Simulation summary

DFT (PBEsol) run on Ta₂GaC in R3m, rhombohedral finished: N(E) within ~0.4 eV of E_F = 0.312 states/eV per atom
r2SCAN meta-GGA run on Ti₂Fe₃As₂ in R3m, rhombohedral finished: calculated band-gap energy = 1.0 eV
MACE-MPA-0 (machine-learned potential) run on Cu2AuGaSe2S2 in P-42m, 2 + 2 superlattice finished: Hill shear modulus = 15.56 GPa, Hill-averaged Young's modulus = 43.14 GPa, ν_H = 0.386, aggregate compressional wave velocity V_P = 3.747 km s⁻¹, transverse wave speed c_T in a polycrystalline solid = 1.614 km s⁻¹, Debye temperature derived from elastic moduli = 195.6 K
MS-PBEl run on WRh₂ in Cmcm, orthorhombic finished: calculated band-gap energy = 0.0 eV
DFT (PBEsol) run on LaIrAs in I41md finished: N(E) within ~0.4 eV of E_F = 0.609 states/eV per atom
MACE-MPA-0 (machine-learned potential) run on Zn₄Ga₂MgAl in C2/m, monoclinic, superlattice with a 1 + 1 repeat finished: enthalpy of formation = 0.0 eV per atom
r2SCAN meta-GGA run on MgAu₃ in Pmmn, orthorhombic finished: enthalpy of formation = -0.4 eV per atom
r2SCAN meta-GGA run on TaVIr₂ in P4/mmm, tetragonal, superlattice with a 1 + 1 repeat finished: calculated band-gap energy = 0.0 eV
DFT (PBEsol) run on LaWN₂ in P4/mmm, tetragonal finished: N(E) within ~0.4 eV of E_F = 0.333 states/eV per atom, Hill shear modulus = 129.1 GPa, Hill-averaged Young's modulus = 319.8 GPa, elastic stiffness c11 = 605.9 GPa, elastic stiffness c12 = 154.5 GPa, elastic stiffness c13 = 94.25 GPa
MS2 run on CoSiGe in P4/mbm, tetragonal, superlattice with a 1 + 1 repeat finished: N(E) within ~0.4 eV of E_F = 0.368 states/eV per atom
WC run on Li₂MnBr₂Cl₂ in Pmm2, orthorhombic, superlattice with a 2 + 2 repeat finished: conduction-band effective mass = 1.72 m_e
r2SCAN meta-GGA run on L12 VRh₃ finished: ρ = 11.07 g/cm³, mean nearest-neighbor separation = 2.672 Å, a-axis lattice constant = 3.779 Å, average bond length from Rh to its 12 closest atoms = 2.672 Å [experimental value: a = 3.784 Å (diffraction)]
optB88-vdW run on Ti2TaNb in Pmm2, 1 + 1 superlattice (remark: doubtful: it includes the strain energy of another functional's geometry) finished: enthalpy of formation = 0.0 eV per atom
r2SCAN meta-GGA run on Ti₆AlSn in P3̄m1, trigonal, superlattice with a 2 + 2 repeat finished: V/N = 17 Å3/atom
r2SCAN meta-GGA run on RbCu₂Cl₂I in P2₁/m, monoclinic (remark: doubtful) finished: orientationally averaged effective hole mass (harmonic average) = 2.981 m_e
r2SCAN meta-GGA run on YLu in P6̄m2, hexagonal, superlattice with a 1 + 1 repeat finished: V/N = 31 Å3/atom
DFT (PBEsol) run on Fe3Pd2Pt2Ni in P4/nmm, 2 + 2 superlattice finished: enthalpy of formation = -0.1 eV per atom
DFT (PBEsol) run on Mg₂Zn₂S₂SeTe in Pmm2, orthorhombic, superlattice with a 1 + 1 repeat finished: V/N = 24 Å3/atom
r2SCAN meta-GGA run on Ca2Pd2In in Immm finished: calculated band-gap energy = 0.0 eV
SevenNet-l3i5 (machine-learned potential) run on SbNbO₄ in Cmc2₁, orthorhombic finished: V/N = 15 Å3/atom [experimental value: SbNbO4 (Pna21): volume 13.47 Å³/atom (diffraction)]
DFT (PBEsol) run on Cu3Ru3Ir2 in P-6m2, 1 + 1 superlattice finished: calculated band-gap energy = 0.0 eV
DFT (PBEsol) run on NiSnBiSb in Pm, monoclinic, superlattice with a 1 + 1 repeat finished: optical reflectivity at a wavelength of 589 nm = 54.26 %, refractive index at 589 nm = 2.610, optical extinction coefficient at a wavelength of 589 nm = 3.129, refractive index at 193 nm = 0.868, optical extinction coefficient at a wavelength of 193 nm = 1.871
r²SCAN+D4 run on chalcopyrite magnesium silicon phosphide finished: enthalpy of formation = -0.5 eV per atom
SOGGA run on CoNiCuSn in Pm, 2 + 2 superlattice finished: N(E) within ~0.4 eV of E_F = 0.862 states/eV per atom, near-E_F spin polarization = -9.41 %, highest spin moment of any atom = 0.733 μB